CaV2O6·4H2O (P-1): theory against experiment

### Density
| source | value | notes |
|---|---|---|
| r²SCAN | 2.47 g/cm³ | calculated |
| lab | 2.45 g/cm³ | rossite, measured specific gravity |
| lab | 2.4 g/cm³ | rossite, calculated from X-ray cell |

### Volume
| source | value | notes |
|---|---|---|
| r²SCAN | 9.93 Å³/atom | calculated |
| lab | 10.13 Å³/atom | 298 K, diffraction |